Calculated properties

r2SCAN predicts that orthorhombic CoNi2GeAs in Pnma, no. 62 has a compression modulus of 162 GPa.
r2SCAN predicts that Ru2B in P-3m1 has a magnetization M of 0.00 Bohr magnetons per atom.
r2SCAN gives an orthorhombic Ni2PtIrO8(010) slab in Cmmm, no. 65 a WF of 6.97 eV.
r2SCAN+U gives monoclinic ordered Cs0.5Li0.5Ni6TaO9 in C2/m, no. 12 a formation enthalpy of -1.70 eV per atom.
r2SCAN predicts that YScSi in I4/mmm has a formation enthalpy of -0.74 eV per atom.
r2SCAN predicts that Gd3MgAlSi3O10N2 in I41/a has a rigidity modulus of 103 GPa and a modulus of elasticity of 257 GPa.
r2SCAN predicts that CoNi2Se in P4/nmm (remark: the magnetic order is undecided) has a largest local moment of 2.02 Bohr magnetons, a magnetisation μ_0M of 0.62 T, an abs((N_↑ − N_↓)/(N_↑ + N_↓)) at E_F of 6 % and an energy by which FM order is favored over the best competing order of 1 meV per magnetic atom.
r2SCAN+rVV10 predicts that trigonal Ce2O2S in P-3m1, no. 164 (remark: the magnetic order is undecided) has a largest local moment of 0.89 Bohr magnetons and a magnetisation μ_0M of 0.00 T.
r2SCAN+rVV10 gives triclinic SnSiS3 in P1, no. 1 a mass density of 3.19 g/cm^3, an energy relative to the most stable decomposition products of 50 meV atom⁻¹ and a cohesive energy of the solid of 4.10 eV per atom.
HSE06 gives tetragonal Be4As2O in I-42d, no. 122 a theoretical minimum direct band gap of 1.01 eV and a theoretical E_g (with SOC) of 1.01 eV.
r2SCAN predicts that a cubic La4Pt6O19(111) slab in Pn-3, no. 201 has a WF of 5.33 eV.
HSE06 gives GdHg23Cd8PS31 in Cm a theoretical bandgap of 0.94 eV.
G0W0@r2SCAN gives orthorhombic potassium vanadium trioxide in Pbcm, no. 57 a minimum direct G0W0 band gap (r2SCAN starting point) of 5.56 eV and an energy difference between the lowest direct and fundamental quasiparticle gaps (G₀W₀, r²SCAN starting point) of 0.00 eV. Measurements on KVO3 (Pbcm) find a band gap of 3.1 eV (powder, 295 K, diffuse reflectance).
r2SCAN+rVV10 gives the (0001) surface of 1T-CrTe2 in P-3m1 a surface energy per unit area of 0.27 J m-2.
r2SCAN predicts that a neutral vacant N site in orthorhombic ThHf2N4 in Pnma, no. 62 has a change in net magnetic moment per vacancy of 0.00 Bohr magnetons.
r2SCAN gives an orthorhombic W2NiOsB2(120) slab in Pmn21, no. 31 (nonmagnetic calculation) a surface energy per unit area of 2.57 J m-2.
the study of doping limits (r2SCAN, against HSE06's band edges) gives orthorhombic LiCdInI4 in Pnma, no. 62 a Fermi-level limit for hole doping, measured upward from the top of the valence band of 1.01 eV, an n-type doping limit (E_CBM − E_F) of 1.07 eV and a doping limit (lesser of n-type and p-type) of 1.01 eV.
r2SCAN gives an orthorhombic Sc2Hf3B2C4(010) slab in Cmcm, no. 63 a surface energy per unit area of 1.90 J m-2.
r2SCAN+rVV10 predicts that scheelite-type NaBiMo2O8 in I-4, no. 82 has a formation enthalpy of -2.08 eV per atom.
r2SCAN gives ErMo15C8 in Cm a formation enthalpy of -0.13 eV per atom.
r2SCAN gives orthorhombic La4NiN2 in Cmcm, no. 63 a theoretical bandgap of 0.00 eV.
HSE06 predicts that monoclinic Ba7Cu8HgSi16O48 in C2, no. 5 (remark: the magnetic order is undecided) has a magnetization M of 0.00 Bohr magnetons per atom.
r2SCAN+rVV10 gives orthorhombic Rb2MgSiTe2Se2 in P21212, no. 18 a formation enthalpy of -1.04 eV per atom.
r2SCAN gives the (001) surface of MgRh2IrGaGe in Pnma a surface energy per unit area of 1.10 J m-2.